According to HSE06@PBE, ordered Ge₁.₅Si₁.₅N₄ (space group R3̄m, #166) has a computed band gap of 2.81 eV.
According to HSEsol, AgAlSSe (space group R3m, #160) ((0001) in-plane biaxial strain of +3%, no out-of-plane cell relaxation) has a computed band gap of 0.20 eV.
At the DFT (r2SCAN) level, WAg (space group Pm3̄m, #221) shows a computed band gap of 0.00 eV.
At the DFT (PBEsol) level, Cd2PI (space group R3m) (+3% uniaxial strain along [1-100]) shows a computed band gap of 0.00 eV.
At the DFT (LDA) level, ordered CuIn₀.₅Ga₀.₅O₂ (space group P3̄m1, #164) (uniaxial strain ∥ [0001]: +1.5%, transverse dimensions constant) shows a computed band gap of 0.27 eV.
At the vdW-DF-C09 level, Ti₂IrCu (space group P4/mmm, #123) (cell parameters taken from Ti₂CoCu) shows a computed band gap of 0.00 eV.
At the HSE06@PBE level, CuAu-ordered GaAlN2 (space group P-4m2) shows a computed band gap of 3.95 eV.
According to GW (G0W0 from PBE), RbAu₃Se₂ (space group P3̄m1, #164) ((0001) in-plane biaxial strain of +3.6%) has a computed band gap of 2.03 eV.
According to HSE06@PBE, barium monoxide (space group Pbcm, #57) (cell parameters taken from PbO) has a computed band gap of 3.14 eV. As measured, unstrained BaO (rocksalt, Fm-3m) has a band gap of 4.0 eV.
At the PBE+D3(BJ) level, ordered Ga₀.₇₅Al₀.₂₅N (space group P3m1, #156) ((101̄0) in-plane biaxial strain of +1.2%) shows a computed band gap of 2.24 eV. In experiments on Ga0.75Al0.25N (alloy), the optical gap is 4.2 eV (film, nanostructure, 10 K, approximate absorption edge, waveguide layer in GaN quantum dot heterostructure, photoluminescence excitation).
According to HSE06@PBE, ordered BeZn₀.₅Cd₁.₅O₃ (space group P1, #1) has a computed band gap of 2.21 eV.
At the GLLB-SC level, Ca₂SbF (space group R3̄m, #166) shows a computed band gap of 2.36 eV.
According to WC, Cu2CoSn (space group Fm-3m) has a computed band gap of 0.00 eV.
According to DFT (PBE), 4H-silicon carbide (at 6 GPa) has a computed band gap of 2.41 eV. When SiC (4H, P63mc) at ambient pressure is measured, the band gap is 3.1 eV (298 K).
At the hybrid DFT (HSE06) level, zinc blende indium(III) nitride shows a computed band gap of 0.54 eV. In the lab, it shows a band gap of 0.61 eV (zincblende, direct).
At the GW (G0W0 from PBE) level, strontium titanium oxide (space group P4mm, #99) shows a computed band gap of 3.37 eV. In experiments on SrTiO3 (perovskite, Pm-3m), the band gap is 3.3 eV.
At the GLLB-SC level, MgSnPbBr6 (space group P312) (at 2 GPa) shows a computed band gap of 3.17 eV.
According to HSE06@PBE, ordered InSe₀.₅S₀.₅ (space group P6̄m2, #187) has a computed band gap of 1.09 eV.
According to DFT (PBEsol), Nb₂W₂Mo₃ (space group R3m, #160) has a computed band gap of 0.00 eV.
According to WC, HfV₂N₃ (space group I4/mmm, #139) (cell parameters taken from HfTi₂N₃) has a computed band gap of 0.00 eV.
According to hybrid DFT (HSE06), chromium(VI) oxide (space group Ama2, #40) (remark: doubtful: the step to a band edge, which was taken from another method's bands, may not hold here) has a computed band gap of 3.24 eV. Experimentally, it has an optical gap of 2.0 eV.
According to hybrid DFT (HSE06), ScGe₂SbS₅ (space group P3m1, #156) has a computed band gap of 1.06 eV.
At the HSE06@PBE level, Na₂PtH₆ (space group Fm3̄m, #225) ((001) in-plane biaxial strain of +3%) shows a computed band gap of 4.36 eV.
At the DFT (LDA) level, V2GeO (space group Cmmm) (at 12 GPa) shows a computed band gap of 0.00 eV.
According to PW91, simple cubic antimony (at 0.5 GPa) has a computed band gap of 0.00 eV. In experiments on Sb (amorphous) at ambient pressure, the band gap is 0.1 eV.
At the hybrid DFT (HSE06) level, PbTe₃S (space group Cm, #8) shows a computed band gap of 0.00 eV.
At the DFT (PBE) level, an ultrathin sheet of NiClI (remark: doubtful: so small a gap may close between the k-points) shows a computed band gap of 0.08 eV.
According to revPBE, CaSnTi2O6 (space group P4/mmm) has a computed band gap of 1.63 eV.
According to DFT (PBEsol), Cd₃SSeTe (space group P3m1, #156) ((0001) in-plane biaxial strain of +1.5%) (remark: doubtful: the gap is so narrow that the bands may be crossed or inverted) has a computed band gap of 0.03 eV.
At the DFT (PBE) level, ordered SnCd₀.₅Hg₀.₅Te₂ (space group Cm, #8) shows a computed band gap of 0.43 eV.
According to DFT (PBEsol), MgLa2TiO6 (space group P21/c) (+1.6% uniaxial strain along [100], other dimensions held) has a computed band gap of 3.17 eV.
According to DFT (PBE), Ti₂HfCN₂ (space group P3m1, #156) ((0001) in-plane biaxial strain of -1%) has a computed band gap of 0.00 eV.